LuBiAl<sub>2</sub>O<sub>6</sub> [P4/mmm, no. 123], at 2.5 GPa / WC / calculated band gap 2.7 eV
Si5C3 [Pm], at 6 GPa / LAK / calculated band gap 0.0 eV
HfVSiGe [Pm, no. 6], constrained to the HfTiSiGe lattice / PBEsol / calculated band gap 0.0 eV
MgSn<sub>3</sub>O<sub>4</sub> [Amm2, no. 38] / r²SCAN / calculated band gap 1.3 eV
ordered Hf<sub>0.25</sub>Zr<sub>0.5</sub>Ti<sub>0.25</sub>S<sub>2</sub> [I-42m, no. 121] / PBEsol / calculated band gap 0.6 eV
hafnium disulfide (HfS<sub>2</sub>) [P-3m1, no. 164], constrained to the HfSe<sub>2</sub> lattice / rSCAN / calculated band gap 1.6 eV [experimental value: unstrained HfS2 (P-3m1): band gap 1.96 eV (indirect)]
cubic lanthanum aluminate / optB88-vdW / calculated band gap 3.5 eV [experimental value: LaAlO3 (amorphous): band gap 5.6 eV]
Rb3Na2Br5 [I4/mmm], on the lattice of K3Na2Br5 / PBE0 / calculated band gap 5.9 eV
Be2Os [P63/mmc] / PW91 / calculated band gap 0.0 eV [experimental value: band gap 0 eV (a metal, no gap)]
Au<sub>2</sub>Ni<sub>3</sub>Sn<sub>2</sub> [Cm, no. 8] / PBE / calculated band gap 0.0 eV
ScIn3O6 [R3] / WC / calculated band gap 1.9 eV
Pt<sub>6</sub>TiSi<sub>2</sub> [P-6, no. 174], biaxial ε<sub>∥</sub> = -2%, (0001) plane / r²SCAN / calculated band gap 0.0 eV
ordered In<sub>0.25</sub>Ga<sub>0.75</sub>N [Pm, no. 6] / HSE06@PBE / calculated band gap 1.9 eV [experimental value: In0.25Ga0.75N (alloy, P63mc): band gap 2.55 eV (film, 105 nm, 295 K, optical transmission)]
ZnSe [P63mc], on the lattice of ZnS / RPBE / calculated band gap 1.8 eV [experimental value: unstrained ZnSe (sphalerite, F-43m): band gap 2.58 eV (at Γ)]
ordered Hf<sub>0.75</sub>Ti<sub>0.25</sub>O<sub>2</sub> [Amm2, no. 38] / HSEsol / calculated band gap 4.3 eV
EuPdPtAs2 [P4/nmm], +1.5% biaxial strain in the (001) plane / PBE / calculated band gap 0.0 eV